{"formula": "Cl6Cs2LaLi", "sg": "No. 123", "case": "biaxially strained by -3% in the (001) plane, cell otherwise fixed", "xc": "r²SCAN0", "calculated band gap [eV]": 5.91}
{"formula": "CuFeLa4O8", "sg": "No. 65", "xc": "PBE+U", "mean atomic volume [Å3/atom]": 14.0}
{"formula": "ordered Zr0.25Hf0.75O2", "sg": "No. 21", "xc": "DFT (LDA)", "remark": "doubtful: it includes the strain energy of another functional's geometry", "formation enthalpy [eV per atom]": -3.81}
{"formula": "CCo2OPb", "sg": "No. 69", "xc": "DFT (PBEsol)", "remark": "doubtful: it includes the strain energy of another functional's geometry", "formation enthalpy [eV per atom]": 0.10}
{"formula": "InGa4As5", "sg": "R3m", "xc": "LAK", "remark": "doubtful: it includes the strain energy of another functional's geometry", "formation enthalpy [eV per atom]": -0.42}
{"formula": "AgLi2", "sg": "No. 191", "case": "same cell size and shape as Li2Pd", "xc": "PET-OMat-S (machine-learned potential)", "remark": "without LO-TO splitting", "ω_max(Γ) [cm⁻¹]": 477}
{"formula": "CoPd", "sg": "No. 156", "case": "uniaxially strained by -2.4% along [0001]", "expt.": "unstrained Co0.5Pd0.5 (alloy, Fm-3m): ordered moment = 1.97 μB (for Co, magnetic diffuse neutron scattering)", "xc": "DFT (PBE)", "D(E) averaged from about 0.2 eV below to about 0.2 eV above E_F [states/eV per atom]": 1.014, "spin polarization near E_F [%]": -71.10, "largest on-site spin moment [μ_B]": 2.040, "strain-induced change in total energy [meV atom⁻¹]": 5.973, "σ (uniaxial, tension positive) [GPa]": -6.216}
{"formula": "Pt2NBr", "sg": "P-4m2", "xc": "DFT (PBEsol)", "formation enthalpy [eV per atom]": 0.40}
{"formula": "GaAlBi2", "sg": "P3m1", "xc": "PET-MAD-S 1.6 (machine-learned potential)", "formation enthalpy [eV per atom]": 0.00}
{"formula": "Fe2Ge2O5", "sg": "No. 164", "xc": "DFT (LDA)", "remark": "doubtful: it includes the strain energy of another functional's geometry", "formation enthalpy [eV per atom]": -1.14}
{"formula": "AuPdSn2", "sg": "No. 164", "case": "same cell size and shape as AuCuSn2", "xc": "DFT (PBE)", "⟨d_NN⟩ [Å]": 2.724, "mean bond length between the Pd site and its 8 nearest neighbours [Å]": 2.751}
{"formula": "CrIn2MnO6", "sg": "No. 14", "xc": "PBE+U", "mean atomic volume [Å3/atom]": 11.4}